First-principles data

Within HSE06@PBE, the (0001) face of alpha-quartz SiO2 (5.5 Å film) is found to have a calculated bandgap energy of 5.32 eV. When bulk SiO2 (quartz, P3121) is measured, the band gap is 9.0 eV (approximate).
hexagonal antiperovskite LiBa3N was studied in HSE06, where its calculated bandgap energy equals 0.00 eV.
The (100) face of tetragonal SrPbZrTiO6 (space group I-4) (11.4 Å film) was studied in PBE, where its calculated bandgap energy equals 2.57 eV.
Within HSE06@PBE, orthorhombic Cd3SeS2 (space group Cmc21) is found to have a calculated bandgap energy of 1.81 eV.
Within HSE06@PBE, a free-standing 2D crystal of δ-GaSe (2 layers) is found to have a calculated bandgap energy of 2.22 eV. In the lab, GaSe (P63mc) shows a band gap of 2.3 eV (film, 3 layers, 77 K, scanning tunnelling spectroscopy).
Within PBE, a (110) film of LiAlF4 (about 9 Å thick, with Cl for the outermost F) is found to have a calculated bandgap energy of 5.38 eV.
Within PBE, the (11-20) face of CuPt-ordered In0.5Ga0.5As (space group R3m) (8.4 Å film) is found to have a calculated bandgap energy of 0.93 eV. When In0.5Ga0.5As (alloy) is measured, the band gap is 0.8 eV (polycrystal, 100 K, direct, n = 5e16 to 2.5e18 cm-3, photoconductivity).
A (010)-oriented film of FeCoB2 (about 8 Å thick (on the ordered crystal's own axes), with Mn for the outermost Fe) was studied in PBEsol, where its calculated bandgap energy equals 0.00 eV.
The (11-20) face of trigonal SrCd2PSb (space group P3m1) (4.5 Å film) was studied in PBEsol, where its calculated bandgap energy equals 1.10 eV.
Within HSE06@PBE, a free-standing 2D crystal of rhombohedral InGaSSe (space group R3m) (1 layer) is found to have a calculated bandgap energy of 2.17 eV.
The (100) face of monoclinic Mg4Zn3O7 (space group C2/m) (9.5 Å film) was studied in HSE06@PBE, where its calculated bandgap energy equals 3.33 eV.
Within HSE06@PBE, monoclinic Al3Ga3As4P2 (space group Cm) is found to have a calculated bandgap energy of 2.04 eV.